Computed values

Within DD-r²SCANH, α-cristobalite silica ((110) biaxial strain, ε = +2%) is found to have a calculated smallest direct gap of 10.48 eV. In the lab, unstrained SiO2 (P42/mnm) shows an optical gap of 8.75 eV (single crystal, 290 K, optical absorption threshold).
ScGeSbTe4 in R3m (+3% biaxial strain in the (0001) plane) was studied in LDA (remark: doubtful: the gap is so narrow that the bands may be crossed or inverted), where its calculated smallest direct gap equals 0.366 eV.
Within DD-RSH-CAM, chalcopyrite Ga₀.₅Al₀.₅N is found to have a calculated smallest direct gap of 4.791 eV.
Within HSE06, CdIn2SiO6 in R3 (+2.25% biaxial strain in the (0001) plane) is found to have a calculated smallest direct gap of 3.007 eV.
Pb4ZnS5 in I4 was studied in HSE06, where its calculated smallest direct gap equals 1.815 eV.
ordered Cd₀.₂₅Zn₀.₇₅Se₀.₇₅Te₀.₂₅ in Cm, #8 (under uniaxial strain of +3% in the [001] direction, other dimensions fixed) was studied in LDA (remark: doubtful: the gap is so narrow that the bands may be crossed or inverted), where its calculated smallest direct gap equals 0.141 eV.
Within HISS, SrMgS₂O₈ in R3̄, #148 ((0001) biaxial strain, ε = +3%) is found to have a calculated smallest direct gap of 9.221 eV, an energy relative to the unstrained cell of 8.038 meV/atom and a mean in-plane stress, positive in tension of 3.498 GPa.
K₂Li₂ThO₄ in C2/m, #12 ((001) biaxial strain, ε = -2.25%) was studied in LDA+SOC, where its calculated smallest direct gap equals 3.179 eV.
ZrSi₂C₃ in Imm2, #44 was studied in PBEsol, where its calculated smallest direct gap equals 0.292 eV.
Within HSE06, Rb₂CdF₄ in I4/mmm, #139 ((001) biaxial strain, ε = +1.6%) is found to have a calculated smallest direct gap of 6.956 eV.
Within N12-SX, Be4S3O in P-43m is found to have a calculated smallest direct gap of 3.672 eV.
Within HSE06, MgBeZn₂S₄ in P3m1, #156 is found to have a calculated smallest direct gap of 3.998 eV.